Calculated properties

CClN (space group No. 107) by HSE06+D3 → mean atomic volume 24.7 Å³ per atom [experiment: CClN (Pmmn): volume 21.63 Å³/atom (diffraction)]
BaPd2S4 (space group P21/m), -1.6% biaxial strain in the (001) plane by GW (G0W0 from PBE) → computed band gap 1.51 eV